First-principles data

compound; symmetry; measured; theory; volume per atom [Å3/atom]
NaV(SO4)2; R-3; NaV(SO4)2 (C2/m): volume 12.30 Å³/atom (293 K, diffraction); r²SCAN+U; 11.9
YAu4Si2; Cmmm; -; r²SCAN; 18.2
ordered Cs0.5Na0.5ZnBr3; C2/c; -; r²SCAN+rVV10; 36.5
SrGa2Al3; C2/m; -; r²SCAN; 20.7
CaSc2TiO6; R3; -; r²SCAN; 11.8
LaICl2; P21/m; -; r²SCAN+rVV10; 29.5
Na2MgSiO4; Pna21; volume 12.63 Å³/atom (293 K, diffraction); r²SCAN; 12.6
ZnNi2SbO6; R3; -; r²SCAN+U; 10.4